First-principles data

DFT-r2SCAN predicts that Hf2GeO2 in Imma (no spin) has a V/N of 16 Å³/atom.
DFT-r2SCAN gives NbGe$_{2}$ in Cmcm a V/N of 17 Å³/atom.
DFT-r2SCAN predicts that FeGa in Pm$\bar{3}$m (spin-restricted) has a V/N of 12 Å³/atom. Measurements on FeGa (R-3m) find a volume of 13.33 Å³/atom (diffraction).
r²SCAN+rVV10 gives SiSO$_{4}$ in P1 a V/N of 13 Å³/atom.